Task: estimate the r²SCAN+U result for Ca24Co5ScO36 in P-3.
Answer: cell volume per atom 12 Å³/atom

Task: estimate the vdW-DF3-opt2 result for Ti<sub>3</sub>Te<sub>2</sub> in No. 139.
Answer: cell volume per atom 21 Å³/atom

Task: estimate the DFT-r2SCAN result for CuCdAlS<sub>3</sub> in No. 8.
Answer: cell volume per atom 20 Å³/atom

Q: What does r²SCAN+D4 give for lutetium oxysulfide in No. 164?
A: The cell volume per atom is 15 Å³/atom.

Q: What does r²SCAN+rVV10 give for CdSnAsP in No. 9?
A: The cell volume per atom is 27 Å³/atom.

Task: estimate the r²SCAN+rVV10 result for BeZnGe<sub>2</sub>As<sub>4</sub> in No. 121.
Answer: cell volume per atom 21 Å³/atom

Q: What does r²SCAN+rVV10 give for La<sub>4</sub>Ru in No. 62?
A: The cell volume per atom is 32 Å³/atom.

Task: estimate the DFT-r2SCAN result for NaBa<sub>2</sub>Cu<sub>3</sub>S<sub>5</sub> in No. 12.
Answer: cell volume per atom 21 Å³/atom
Experiment gives it a volume of 21.12 Å³/atom (150 K, diffraction).

Task: estimate the r²SCAN+rVV10 result for La<sub>4</sub>As<sub>3</sub>S in No. 166.
Answer: cell volume per atom 28 Å³/atom

Task: estimate the r²SCAN+U+rVV10 result for BiNiO(AsO<sub>4</sub>) in No. 2.
Answer: cell volume per atom 13 Å³/atom
In experiments on it, the volume is 12.98 Å³/atom (diffraction).

Task: estimate the DFT-r2SCAN result for Ta<sub>2</sub>SiC in No. 194 (nonmagnetic calculation).
Answer: cell volume per atom 14 Å³/atom

Task: estimate the r²SCAN+rVV10 result for Sb2Se2S in Pnma.
Answer: cell volume per atom 26 Å³/atom

Task: estimate the r²SCAN-L result for W<sub>2</sub>Si in No. 70.
Answer: cell volume per atom 15 Å³/atom

Task: estimate the HSE06+D3 result for Pb3WO6 in P21/c.
Answer: cell volume per atom 17 Å³/atom

Q: What does DFT-r2SCAN give for Al<sub>5</sub>Sb<sub>3</sub>Te<sub>3</sub> in No. 25?
A: The cell volume per atom is 31 Å³/atom.

Q: What does DFT-HSE06 give for Ruddlesden-Popper K<sub>3</sub>Zn<sub>2</sub>F<sub>7</sub>?
A: The cell volume per atom is 15 Å³/atom.
In the lab, it shows a volume of 14.60 Å³/atom (diffraction).

Q: What does r²SCANh give for Sr3SbBO3 in P63/mmc?
A: The cell volume per atom is 21 Å³/atom.

Task: estimate the DFT-r2SCAN result for tricopper silicide in No. 194.
Answer: cell volume per atom 12 Å³/atom

Q: What does r²SCANh give for TaCr<sub>11</sub>Si<sub>24</sub> in No. 22?
A: The cell volume per atom is 12 Å³/atom.

Q: What does DFT-PBEsol give for Zr<sub>8</sub>N<sub>7</sub> in No. 12?
A: The cell volume per atom is 13 Å³/atom.

Q: What does r²SCAN+U give for Ba2Ti6O13 in C2/m?
A: The cell volume per atom is 13 Å³/atom.

Q: What does DFT-r2SCAN give for Nb<sub>4</sub>Ru in No. 12?
A: The cell volume per atom is 17 Å³/atom.

Task: estimate the DFT-r2SCAN result for VAg<sub>20</sub>Au<sub>15</sub> in No. 25.
Answer: cell volume per atom 17 Å³/atom

Q: What does DFT-r2SCAN give for AgHg<sub>2</sub>BS<sub>4</sub> in No. 121?
A: The cell volume per atom is 21 Å³/atom.